DFT results

Crystal & Symmetry & Case & Method & Remark & Volume per atom [Å³ per atom] & experiment \\
\hline
TiNi$_{4}$Au & #216 & - & r2SCAN-L & - & 12.5 & - \\
cubic pyrochlore Ca$_{2}$Ta$_{2}$O$_{7}$ & - & -4.5% uniaxial strain along [111] & r2SCAN+SOC & - & 12.6 & unstrained Ca2Ta2O7 (Fd-3m): volume = 12.67 Å³/atom (diffraction) \\
SrIrAl$_{4}$Si$_{2}$ & #123 & - & PBEsol & - & 18.3 & - \\
Sc$_{3}$Se$_{2}$S$_{2}$ & #12 & +2% biaxial strain in the (001) plane & HISS+SOC & - & 21.8 & - \\
MoNi$_{2}$Si$_{3}$ & #160 & - & PBEsol & doubtful: it relaxed to a cell whose proportions differ from the given one's by over 8% & 13.5 & - \\
Sn$_{2}$PbSi & #122 & -1% uniaxial strain along [110] & PBEsol & - & 31.7 & - \\
ordered Cd$_{0.5}$Hg$_{0.5}$Se & #122 & - & vdW-DF3-opt2 & - & 29.5 & - \\
glaserite-type K$_{3}$YV$_{2}$O$_{8}$ & - & - & PBEsol & - & 16.2 & volume = 16.37 Å³/atom (293 K, diffraction) \\